Crystal & Space group & Case & Theory & Remark & Result & experiment \\
\hline
zinc-blende WC & - & - & revPBE & doubtful: it includes the strain energy of another functional's geometry & relative energy E_rel vs. the WC-type polymorph 660.8 meV/atom & - \\
MnNbS4 & Amm2, No. 38 & (100) in-plane biaxial strain of +1.6% & rev-vdW-DF2 & - & average volume per atom 18 Å³ per atom & - \\
CdAgPO4 & Cmcm, No. 63 & - & GGA-PBEsol & - & average volume per atom 12 Å³ per atom & - \\
AgInAsCl & I212121, No. 24 & (001) in-plane biaxial strain of -0.5% & SevenNet-0+D3(BJ) (machine-learned potential) & doubtful: it relaxed to a cell whose proportions differ from the given one's by over 8% & average volume per atom 27 Å³ per atom & - \\
4H-SiC & - & [0001] axis strained uniaxially by -2% & GGA-PBEsol & without LO-TO splitting & highest phonon wavenumber at q = 0 (without LO–TO splitting) 938 1/cm & unstrained SiC (3-layer polytype, F-43m): highest zone-centre phonon 795 cm⁻¹ (Raman) \\
SnGeSi4 & P-1, No. 2 & [010] axis strained uniaxially by -1% & GFN1-xTB (tight binding) & - & E(ε) − E(0) 0.791 meV/atom; uniaxial stress σ (positive in tension) -1.055 GPa & - \\
ordered Mg0.5Zn0.5O & Pmn21, No. 31 & - & GGA-PBEsol & - & calculated energy band gap 1.7 eV & Mg0.5Zn0.5O (alloy, P63mc): band gap 4.5 eV (film) \\
MgZn2O3 & Cm, No. 8 & (001) in-plane biaxial strain of +1% & rigid-ion Morse (force field) & - & average volume per atom 12 Å³ per atom & - \\
SnSi5 & P3m1, No. 156 & (0001) in-plane biaxial strain of +1.2% & DFT-LDA & - & average volume per atom 22 Å³ per atom & - \\
SnGeSi2O8 & Cmm2, No. 35 & [100] axis strained uniaxially by -2% & SevenNet-l3i5+D3(BJ) (machine-learned potential) & - & average volume per atom 9 Å³ per atom & - \\
CoCuAl & F-43m & - & GGA-PBEsol & - & average volume per atom 14 Å³ per atom & - \\
MoVS4 & P-6m2 & - & PBE+D3(BJ) & - & a-axis length 3.144 Å; lattice parameter c 11.82 Å; density 4.515 g cm⁻³; nearest-neighbor distance averaged over all atoms 2.369 Å; shortest S–neighbor distance in the first coordination shell 2.342 Å; d_max from S to its first coordination shell 2.397 Å & - \\